Cs2HgCl4 (Ama2) was studied in r²SCAN+rVV10, where its formation energy from the elements equals -1.7 eV per atom.

Ba3P2S8 (P-3m1) was studied in r²SCAN+rVV10, where its formation energy from the elements equals -1.5 eV per atom.

CsI (Amm2) was studied in DFT-PBE, where its formation energy from the elements equals -1.4 eV per atom. When CsI (Pm-3m) is measured, the formation enthalpy is -346.6 kJ/mol, or -1.796 eV/atom (298.15 K, evaluated thermochemical data).

SrCu2Se2 (Pnnm) was studied in HSE06+D3, where its formation energy from the elements equals -1.0 eV per atom.

Li3LuI6 (P-31m) was studied in r²SCAN+rVV10, where its formation energy from the elements equals -1.4 eV per atom.

Within DFT-r2SCAN, La4ZrSnSb4 (I4/m) is found to have a formation energy from the elements of -1.2 eV per atom.

MnReO4 (P-1) was studied in DFT-r2SCAN, where its formation energy from the elements equals -1.8 eV per atom.

Cs2AuGaCl6 (I4/mmm) (NM calculation) was studied in r²SCAN+rVV10, where its formation energy from the elements equals -1.6 eV per atom.

NaMoBr4 (I41md) was studied in DFT-r2SCAN, where its formation energy from the elements equals -1.0 eV per atom.

WC (Pmma) was studied in DFT-PBE, where its formation energy from the elements equals 0.7 eV per atom. When WC (hexagonal, P-6m2) is measured, the formation enthalpy is -9.1 kcal/mol, or -0.197 eV/atom.

Within DFT-r2SCAN, LiCa2FeN2 (P42/mcm) is found to have a formation energy from the elements of -0.7 eV per atom.

Mn3Cr2F12 (R-3) was studied in r²SCAN+U, where its formation energy from the elements equals -2.9 eV per atom.